Simulation summary

1. K₂Mo₃O₁₀ (space group C2/c): B3LYP heat of formation -2.23 eV per atom
2. Tl₄PbTe₃ (space group I4/mcm): GGA-PBEsol cell volume per atom 31.2 Å3/atom [measured: volume 31.96 Å³/atom (diffraction)]
3. CsCl-type TiFe: revPBE magnetization M 0.00 Bohr magnetons per atom
4. BaGa₂Si₂O₈ (space group C2/c): HSE cell volume per atom 14.9 Å3/atom [measured: volume 14.71 Å³/atom (diffraction)]
5. Sr2CaWO6 (space group P21/c): RPBE lattice parameter along the a axis 5.857 Å, unit-cell edge length b 5.995 Å, lattice constant c 10.217 Å, angle β between lattice vectors a and c 125.20 ° [measured: a = 5.77, b = 5.854 Å (powder X-ray diffraction, on the paper's own axes)]
6. tetragonal BaWO₄: HSE theoretical smallest direct gap 6.46 eV
7. VMoO₅ (space group P4/n), geometry from r2SCAN+U with rVV10 dispersion: mTASK theoretical smallest direct gap 1.84 eV [measured: band gap 1.6 eV (photoacoustic spectroscopy)]
8. Cr₂AlC MAX phase (space group P6₃/mmc): rev-vdW-DF2 bulk modulus B 181 GPa [measured: bulk modulus 166 GPa (compression in a diamond-anvil cell)]
9. UB₄ (space group P4/mbm): GGA-PBEsol heat of formation -0.50 eV per atom [measured: formation enthalpy -245.6 kJ/mol (298 K)]
10. B32 LiIn: HSEsol cell volume per atom 19.2 Å3/atom [measured: volume 19.53 Å³/atom (diffraction)]
11. sursassite Mn₂Al₃Si₃O₁₁(OH)₃: vdW-DF-cx theoretical smallest direct gap 2.40 eV
12. delafossite CuGaO2 (space group R-3m): optB86b-vdW cell volume per atom 11.2 Å3/atom [measured: volume 11.32 Å³/atom (diffraction)]
13. chalcopyrite ZnGeP₂ (space group I4̄2d): r2SCANh lattice parameter along the a axis 5.446 Å, lattice constant c 10.705 Å [measured: a = 5.465, c = 10.708 Å (chalcopyrite, single crystal)]
14. hexagonal Ce₃Al: BEEF-vdW spin moment at the Ce site 0.98 Bohr magnetons
15. chalcopyrite CuInSe₂ (space group I4̄2d): vdW-DF3-opt2 bulk modulus B 58 GPa [measured: bulk modulus 72 GPa (X-ray diffraction in a diamond anvil cell)]
16. yttrium gallium garnet (Y₃Ga₅O₁₂): HSE rigidity modulus μ of the isotropic aggregate 90.8 GPa, effective isotropic Young modulus Y 232 GPa, Poisson's ratio of a randomly oriented polycrystal 0.277, stiffness matrix element C11 286 GPa, stiffness matrix element C12 117 GPa, stiffness matrix element C13 117 GPa [measured: shear modulus 92 GPa (garnet, single crystal, average from measured elastic constants, Brillouin scattering), Young's modulus 235 GPa (garnet, single crystal, average from measured elastic constants, Brillouin scattering), Poisson's ratio 0.28 (garnet, single crystal, average from measured elastic constants, Brillouin scattering), C11 290.3 GPa (ultrasonic velocities), C12 117.3 GPa (ultrasonic velocities)]